Computed values

Within PBEsol+D3(BJ), GeBiTe$_{3}$ (R-3) is found to have a bulk modulus of 39 GPa. Within vdW-DF2, LaAgOSe (P4/nmm) (uniaxial [001] strain of -2%) (remark: doubtful: the cell isn't fully relaxed) is found to have a total energy per atom referenced to zero strain of 1.724 meV/atom and a uniaxial stress σ (positive in tension) of -1.049 GPa. Measurements on WS2 (R3m) find a volume of 17.74 Å³/atom (diffraction). 3R-WS$_{2}$ (R3m) was studied in r2SCAN+D3(BJ), where its volume equals 18.0 Å³/atom. Nb$_{4}$B$_{2}$SnO (P-6m2) was studied in r²SCAN, where its volume equals 14.2 Å³/atom.